| crystal | symmetry | system | functional | remark | result | measured |
|---|---|---|---|---|---|---|
| WV₄ | R3̄m | at 1.5 GPa | DFT-r2SCAN | - | lattice constant a 4.269 Å; lattice constant c 13.05 Å; density 9.374 g/cm³; mean distance to the nearest neighbour 2.584 Å; shortest distance from V to its first shell of neighbours 2.581 Å; longest distance from V to its first shell of neighbours 3.034 Å | - |
| Cu₃AsTe₄ | Pm | - | DFT-PBEsol | - | density of states within about 0.2 eV of the Fermi level 0.499 states/eV per atom | - |
| CaGeCl₄ | C2/m | - | rev-vdW-DF2 | - | lowest optical phonon at the zone centre (negative if imaginary) -65.07 cm⁻¹ | - |
| Al₅Cu₂Ni₂Ir | P4mm | - | DFT-PBEsol | - | formation energy -0.54 eV/atom | - |
| NiPb₃O₄ | R3̄c | - | DFT-PBEsol | - | volume 15.7 Å³/atom | - |
| BiAlMg₂O₆ | R3 | +1.6% biaxial strain in the (0001) plane, other dimensions held | HSE06+BSE | - | binding energy of the lowest direct exciton 0.520 eV; refractive index at 589 nm with excitons 2.271 | - |
| CrNaTe₂ | R3̄m | on the lattice of AgCrTe2 | DFT-r2SCAN | - | calculated band gap 0.29 eV | - |
| Ga₇N₂P₂As₃ | Cm | - | r2SCAN+rVV10 | - | formation energy -0.35 eV/atom | - |
| plutonium monosilicide | F4̄3m | - | DFT-HSE06 | not the ground state | density of states within about 0.2 eV of the Fermi level 1.615 states/eV per atom; spin polarisation near the Fermi level 52.68 %; largest spin moment on one atom 4.466 μB; energy relative to the Pnma structure 1554 meV/atom | - |
| hcp iron | - | - | DFT-HSE06 | - | volume 9.6 Å³/atom | Fe (Im-3m): volume = 11.70 Å³/atom (8 K, diffraction) |
| RuNiF₆ | P312 | - | optPBE-vdW | doubtful: it includes the strain energy of another functional's geometry | formation energy -1.85 eV/atom | - |
| Zn₂CuCaSe₄ | I4̄2m | +1.2% uniaxial strain along [110] | DFT-PBEsol | doubtful: the average over energy may be far from the value at the Fermi level itself, and can even change the other way | density of states within about 0.2 eV of the Fermi level 0.937 states/eV per atom | - |